First-principles data

formula; space group; method; result; experimental value
AgAlSi2P4; I-42m; HSE06+D3; "calculated direct band gap 1.42 eV; calculated Eg (with SOC) 1.35 eV; crystal density 3.47 g/cm3; formation energy ΔEcp relative to the most competing phases 77 meV/atom"; -
rhombohedral Ca3Ge2Li2Se2Te4; R-3m, #166; hybrid DFT (HSE06); "calculated direct band gap 2.35 eV; calculated Eg (with SOC) 1.98 eV"; -
triclinic Al9C10Mg5Y; P1, #1; r2SCANh; "calculated direct band gap 2.43 eV; calculated Eg (with SOC) 2.39 eV; crystal density 3.21 g/cm3; formation energy ΔEcp relative to the most competing phases 40 meV/atom"; -
monoclinic Ba2F7Tl; P2_1/c, #14; hybrid DFT (HSE06); calculated direct band gap 5.73 eV; -
monoclinic Mo2Ni3O6; C2/m, #12; r2SCAN+U; calculated direct band gap 2.95 eV; -
chalcopyrite-type copper indium telluride; -; HSE06+D3; "calculated direct band gap 1.21 eV; calculated Eg (with SOC) 0.96 eV; crystal density 6.21 g/cm3; formation energy ΔEcp relative to the most competing phases -36 meV/atom"; band gap = 0.95 eV (chalcopyrite, 298 K), band gap = 0.95 eV, density = 6.1 g/cm³ (chalcopyrite)
trigonal PdS6Sn2; P-31m, #162; HSE06+D3; "calculated direct band gap 1.79 eV; crystal density 4.81 g/cm3; formation energy ΔEcp relative to the most competing phases 56 meV/atom"; -
tetragonal Be2GeO4; I-4, #82; hybrid DFT (HSE06); calculated direct band gap 6.11 eV; -
monoclinic Ag2F7NO; C2, #5; hybrid DFT (HSE06); calculated direct band gap 3.43 eV; -
monoclinic Cd3Cs4Te7; Cm, #8; hybrid DFT (HSE06); "calculated direct band gap 1.07 eV; calculated Eg (with SOC) 0.97 eV"; -
orthorhombic Lu2O9Pb6; Cccm, #66; hybrid DFT (HSE06); "calculated direct band gap 2.77 eV; calculated Eg (with SOC) 2.65 eV"; -
rhombohedral CuIrO2; R-3m, #166; hybrid DFT (HSE06); calculated direct band gap 2.98 eV; -
trigonal C3In2Te3; P3m1, #156; hybrid DFT (HSE06); calculated direct band gap 0.11 eV; -
orthorhombic HfN2O3Si2; Pbam, #55; hybrid DFT (HSE06); "calculated direct band gap 3.76 eV; calculated Eg (with SOC) 3.21 eV"; -
orthorhombic AuCsHfS3; Cmcm, #63; HSEsol; "calculated direct band gap 1.46 eV; calculated Eg (with SOC) 1.45 eV; crystal density 6.88 g/cm3; formation energy ΔEcp relative to the most competing phases 66 meV/atom"; -
MgCd4Ge2Te4Se3; P3m1; DFT (r2SCAN); calculated direct band gap 1.16 eV; -